When Sc3MoN4 (I-43m) (temperature: 300) is calculated with Boltzmann equation in r2SCAN, the average frequency-normalised phonon linewidth at 300 K (Boltzmann transport, r2SCAN) is 0.70 %.
We ran DFT-r2SCAN on the (114) GdPd5Al2 surface (I4/mmm) and found that its surface energy γ is 1.54 J/m2.
When BaZnSbF (P4/nmm) is calculated with PBEsol, Reuss's bound at 300 K, the Reuss-averaged bulk modulus at 300 K (PBEsol) is 42.3 GPa.
We ran DFT-r2SCAN on the (100) double perovskite barium yttrium tantalate surface (Fm-3m) and found that its surface energy γ is 1.14 J/m2.
We ran r2SCAN+U on WSi2O6 (C2/c) and found that its V/N is 12.3 A^3/atom.
When the (010) face of Sc2S3 (scandium(III) sulfide) (Fddd) is calculated with DFT-r2SCAN, the valence band maximum below the vacuum level is 5.83 eV.
We ran r2SCAN+rVV10 on CaSn2Sb2 (R-3m) and found that its incompressibility is 43 GPa.
We ran r2SCAN+rVV10 on NaGeSbO5 (C2/c) and found that its κ_lat along the a axis at 300 K from the phonon Boltzmann equation in r2SCAN is 3.44 W/m·K, its lattice contribution to the thermal conductivity along b at 300 K (Boltzmann transport, r2SCAN meta-GGA) is 2.85 W/m·K, its c-axis phonon thermal conductivity κ_ph at T = 300 K (Boltzmann transport equation, r²SCAN meta-GGA) is 3.90 W/m·K, its MFP below which phonons contribute 50% of κ_lat at 300 K (r²SCAN, BTE) is 15.7 nm, its mean κ_lat at 300 K with no phonon–isotope scattering (r2SCAN phonon BTE) is 3.57 W/m·K and its four-phonon (4ph) share of scattering among the phonons responsible for heat transport at 300 K from the Peierls–Boltzmann equation in r2SCAN is 23.1 %.
We ran DFT-HSE06 on MgCdTe2 (P-4m2) (remark: without LO-TO splitting) and found that its highest Γ-point phonon frequency is 255 cm^-1.
We ran DFT-r2SCAN on MgVO3 (Cmcm) (remark: the magnetic order is undecided) and found that its net spin moment is 0.20 μ_B/atom.
Measurements on AlAs (F-43m) find a band gap of 2.23 eV (sphalerite, 298 K). When zinc-blende AlAs (F-43m) is calculated with DD-r2SCANH with spin-orbit coupling, the calculated E_gap is 2.25 eV.
When SiTe (Cmc21) (temperature: 300) is calculated with HSE06+D3, the highest principal lattice thermal conductivity at 300 K from the Peierls–Boltzmann equation with the HSE06 hybrid functional is 13.67 W/m·K, the average isotopically pure lattice thermal conductivity at 300 K (BTE, HSE06) is 9.64 W/m·K, the four-phonon scattering fraction for heat-carrying phonons at 300 K (BTE, HSE06) is 10.7 %, the thermal-conductivity-weighted median phonon mean free path at 300 K from HSE06 BTE calculations is 23.3 nm, the lattice thermal conductivity along the a axis at 300 K from the Boltzmann transport equation with HSE06 is 11.49 W/m·K and the lattice thermal conductivity along the b axis at 300 K from the Boltzmann transport equation with HSE06 is 2.05 W/m·K.
We ran DFT-r2SCAN on BaCr2O4 (Pmmn) and found that its maximum on-site magnetic moment is 2.38 μB, its J_s is 0.00 T and its FM stabilisation energy against the most favourable competing order is -35 meV per magnetic atom.
When the (130) LiZr2N3 surface (Cmcm) is calculated with DFT-r2SCAN, the surface energy γ is 1.28 J/m2.
We ran Boltzmann equation in r2SCAN on K2SiAs2 (Ibam) and found that its wave-like tunneling fraction of the lattice thermal conductivity at 300 K from the Boltzmann transport equation with r2SCAN is 6.92 %, its lattice thermal conductivity anisotropy ratio κ_max/κ_min at 300 K (BTE, r2SCAN) is 3.22, its lowest principal lattice thermal conductivity at 300 K from the phonon Boltzmann equation with r2SCAN force constants is 0.87 W/m·K, its average frequency-normalised phonon linewidth at 300 K (Boltzmann transport, r2SCAN) is 2.65 % and its average κ_L (r2SCAN, 300 K) is 1.6 W/m·K.
In the lab, Sr2Nb2O7 (Cmc21) shows a band gap of 4.0 eV (layered perovskite). When layered perovskite strontium pyroniobate (Cmc21) is calculated with DFT-HSE06, the calculated minimum direct energy gap is 4.41 eV.
We ran strained cells' stresses (r2SCAN+rVV10) on SrBi2Te4 (R-3m) (temperature: 600, bands: hse06, carriers: electrons, doping: 19) and found that its AMSET input longitudinal modulus is 55 GPa.
In experiments on Tm2MoO6 (C2/c), the volume is 12.45 Å³/atom (diffraction). When Tm2MoO6 (C2/c) is calculated with DFT-HSE06, the V/N is 12.2 A^3/atom.
We ran MPB, on r2SCAN with the gap of HSE06 on hexagonal InGaO3 (P63/mmc) and found that its smallest distance between the centers of two waveguides for 1550 nm light is 2685 nm.
We ran DFT-r2SCAN on the (110) surface of LiCaMgSiN3 (C2/m) and found that its surface energy γ is 1.41 J/m2.
When Gd2TiO5 (Pnma) (gap: HSE06, wavelength: 229, period: 92, width: 28, height: 138) is calculated with Meep, on r2SCAN+U with the gap of HSE06, the extinction ratio of the wire-grid polariser at a wavelength of 229 nm is 4.1 dB and the wire-grid transmittance T at λ = 229 nm is 86 %.
When CuCd2AlTe4 (I-4) is calculated with DFT-HSE06, the calculated E_gap is 1.79 eV.
When MgCoZn (Imma) is calculated with phonons alone in PBEsol, with the spins held in order, at 300 K, the mean free path of conduction electrons at 300 K limited by lattice vibrations alone is 15.5 nm and the resistivity due to electron-phonon scattering at 300 K is 10.71 μΩ cm.
When K3GdI6 (P21/c) is calculated with DFT-r2SCAN, the ρ_calc is 3.83 g/cm³, the ΔE vs. competing phases is -3 meV/atom and the atomisation energy per atom is 3.09 eV/atom.